Simulation summary

* TiNbN₂ (No. 166): r²SCAN total magnetic moment per atom 0.00 μB per atom
* Hf₂B₂N (No. 166): phonons alone in r²SCAN, at 300 K electron mean free path λ at 300 K (r2SCAN) 11.9 nm
* Ca₂ZnAs₂ (No. 36): HSE06 formation energy -1.09 eV per atom
* Zr₃Ni₂AlN (No. 227): r²SCAN total magnetic moment per atom 0.00 μB per atom
* Sc3NbN4 (Pm-3m): r²SCAN bulk elastic modulus 244 GPa
* BeSiP₂ (No. 115), temperature: 300: r²SCAN maximum directional lattice thermal conductivity at 300 K from the Boltzmann transport equation with r2SCAN 159.80 W m⁻¹ K⁻¹, isotope-pure κph at T = 300 K, averaged over directions (BTE, r2SCAN) 148.92 W m⁻¹ K⁻¹, four-phonon scattering rate of heat-carrying phonons normalized to their total rate at 300 K (Boltzmann equation, r2SCAN functional) 5.8 %, cutoff MFP giving half of the total lattice thermal conductivity at 300 K by the BTE with the r2SCAN meta-GGA 280.3 nm, aa component of the lattice thermal conductivity tensor at 300 K (BTE with r2SCAN force constants) 159.80 W m⁻¹ K⁻¹, component of the lattice thermal conductivity tensor along b at 300 K (DFT-r2SCAN, BTE) 159.80 W m⁻¹ K⁻¹
* Mg4P6N12S (I-43m): fully quasi-harmonic phonons in HSE06 (with r²SCAN's k-mesh correction) αV/3 (300 K, full QHA, HSE06) 2.6 ppm/°C
* Nb₃WTe₆Se₂ (No. 44): vdW-DF3-opt2 calculated density 7.81 g/cm^3, energy relative to competing phases 53 meV/atom, density of states at the Fermi energy 0.71 per eV per atom
* K₃NaGa₄O₈ (No. 4): r²SCAN calculated density 3.84 g/cm^3, energy relative to competing phases 16 meV/atom, cohesive energy 4.36 eV per atom
* MgTeBr (No. 10): r²SCAN+rVV10 cell volume per atom 27.9 Å³/atom
* Cs₆MnHfO₆ (No. 4): r²SCAN+U G 10 GPa, Young's modulus E 26 GPa
* AlTaO4 (I41md): HSE06 cell volume per atom 10.3 Å³/atom; vs measured: AlTaO4 (C2/m): volume = 11.73 Å³/atom (diffraction)
* MnSeO₄ (No. 63): HSE06 maximum magnetic moment on an individual atom 4.22 μ_B, Js 0.00 T, magnetic energy difference ΔE = E_other − EFM (lowest-energy other order) -10 meV per magnetic atom; vs measured: ordered moment = 4.76 μB (α, NiSO4 type, for Mn, 5 K, neutron diffraction)
* CaBi₂Te₄ (No. 166): r²SCANh cell volume per atom 35.6 Å³/atom
* Ag3IO6 (C2/m), (110) surface: r²SCAN electron work function 5.25 eV
* Fe₃Pt (No. 225): r²SCAN maximum magnetic moment on an individual atom 3.15 μ_B, Js 2.11 T, absolute DOS spin polarization at EF 53 %, magnetic energy difference ΔE = E_other − EFM (lowest-energy other order) 191 meV per magnetic atom; vs measured: Fe3Pt (Cu3Au (L1_2) type, ordered, Pm-3m): saturation moment per atom = 2.2 μB (extrapolated to 0 K, magnetization); Fe3Pt (Cu3Au type, Pm-3m): ordered moment = 2.7 μB (for Fe, 4.2 K, atomically ordered)
* LiAl₂O₄H (No. 166): r²SCAN total magnetic moment per atom 0.00 μB per atom
* LaTe₃ (No. 63): r²SCAN avg. imaginary dielectric constant from band-to-band transitions (800–2500 nm) 12.7, average C_abs/V of a small sphere in water (λ = 700–1350 nm) 2.0 μm² per μm³, average C_abs/V of a small sphere in water (λ = 400–700 nm) 26.8 μm² per μm³
* Na₂Pt₃Sb (No. 194): r²SCAN formation energy -0.48 eV per atom
* MgZn2O3 (Cmc21): r²SCAN aa component of the lattice thermal conductivity tensor at 300 K (BTE with r2SCAN force constants) 23.91 W m⁻¹ K⁻¹, component of the lattice thermal conductivity tensor along b at 300 K (DFT-r2SCAN, BTE) 25.19 W m⁻¹ K⁻¹, r2SCAN BTE lattice thermal conductivity along c at 300 K 29.87 W m⁻¹ K⁻¹, cutoff MFP giving half of the total lattice thermal conductivity at 300 K by the BTE with the r2SCAN meta-GGA 132.8 nm, isotope-pure κph at T = 300 K, averaged over directions (BTE, r2SCAN) 27.98 W m⁻¹ K⁻¹, four-phonon scattering rate of heat-carrying phonons normalized to their total rate at 300 K (Boltzmann equation, r2SCAN functional) 6.5 %
* MgGa₂SnP₄ (No. 82): HSE06 theoretical Eg (direct) 1.78 eV, theoretical SOC-corrected band gap 1.75 eV
* Th₃RuAsO₄Te (No. 129), no spin: r²SCAN cell volume per atom 18.5 Å³/atom
* CdSnO₃(121) surface (No. 62): r²SCAN surface energy per unit area 1.37 J/m^2
* SmPd₅Ag₄ (No. 65), pair: Ag Pd: a learned potential minimum MLIP antisite pair formation energy (cells relaxed with the MLIP, not with DFT) 0.14 eV, machine-learned potential energy difference, lowest competing ordering minus the given structure, in cells relaxed by that potential and not by DFT (smallest cells, or any size if clearly below that structure) 12 meV/atom
* Ti₅Si₃C(112̄0) surface (No. 193): r²SCAN surface energy per unit area 2.28 J/m^2
* Ni₅O₈ (No. 44): r²SCAN+U bulk elastic modulus 151 GPa
* AgIn₂AsS₂ (No. 115): TASK theoretical offset of the lowest direct gap above the band gap from the TASK meta-GGA 0.00 eV
* NdCrTeO₆ (No. 163): r²SCAN+U (remark: 4f moments left out) total magnetic moment per atom 0.00 μB per atom
* Ag₂ZnIn₂S₅ (No. 8): r²SCAN r2SCAN BTE lattice thermal conductivity along c at 300 K 1.04 W m⁻¹ K⁻¹
* Cs₉AuO (No. 65), wavelength: 633, thickness: 10: r²SCAN minimum plasma energy over polarizations 1.58 eV, intermediate principal plasma energy normalized to the largest 0.89, photon-energy span of the optically clear window above the lowest-lying plasmon mode 0.04 eV, R at 633 nm 31 %, plasmonic quality factor −ε1/ε2 at 633 nm 0.49, CIE L* 44
* ZrN(101̄1) surface (No. 194): r²SCAN surface energy per unit area 2.18 J/m^2
* KTiTaO₅ (No. 62): HSE06 theoretical energy gap 4.84 eV